Formula  Space group  System  measured  Theory  Remark  Result
1T-niobium ditelluride  P-3m1  -  -  LDA  -  electronic density of states near the Fermi level (within about 0.2 eV) 0.634 states/eV per atom; average vF 4.692 10⁵ m/s
rhombohedral Au4C3  R-3m  under 7.5 GPa pressure  -  PBE  -  electronic density of states near the Fermi level (within about 0.2 eV) 0.422 states/eV per atom
hexagonal MnCo3  P-6m2  -  Co0.75Mn0.25 (alloy, Fm-3m): ordered moment 0.6 μB (for Co, average moment)  PBE  doubtful  electronic density of states near the Fermi level (within about 0.2 eV) 1.348 states/eV per atom; average vF 2.714 10⁵ m/s; spin polarisation near the Fermi level 5.23 %; maximum local spin moment 1.496 μB
rhombohedral Hf3N2  R3m  -  -  r2SCAN+rVV10  -  electronic density of states near the Fermi level (within about 0.2 eV) 0.518 states/eV per atom
orthorhombic CoPt2NiAl4  Amm2  (001)-plane biaxial strain: +3%  -  PBEsol  -  electronic density of states near the Fermi level (within about 0.2 eV) 0.543 states/eV per atom; strain energy per atom 19.38 meV per atom; mean in-plane stress (negative in compression) 7.765 GPa
orthorhombic TiNbGe2  Cmmm  (001)-plane biaxial strain: -0.5%  -  PBEsol  -  electronic density of states near the Fermi level (within about 0.2 eV) 0.532 states/eV per atom; average vF 4.223 10⁵ m/s; strain energy per atom 0.387 meV per atom; mean in-plane stress (negative in compression) -0.887 GPa
Pb2BiTaO6  P4/mmm  -  -  AM05  -  electronic density of states near the Fermi level (within about 0.2 eV) 0.179 states/eV per atom
tetragonal Pb2ZrTaO6  P4/mmm  under 12 GPa pressure  -  PBEsol  -  electronic density of states near the Fermi level (within about 0.2 eV) 0.409 states/eV per atom
hexagonal CuZn4As3  P-6m2  -  -  MS2  -  electronic density of states near the Fermi level (within about 0.2 eV) 0.279 states/eV per atom
monoclinic IrPd2Au3  C2/m  (100)-plane biaxial strain: -2.4%  -  PBE  -  electronic density of states near the Fermi level (within about 0.2 eV) 0.840 states/eV per atom
MoSi2-type Cr2Al  -  ε_[110] = -1%, uniaxial  -  LDA (VWN)  -  electronic density of states near the Fermi level (within about 0.2 eV) 0.884 states/eV per atom; average vF 2.624 10⁵ m/s
SrPd2As2  I4/mmm  at 2 GPa  -  WC  -  electronic density of states near the Fermi level (within about 0.2 eV) 0.360 states/eV per atom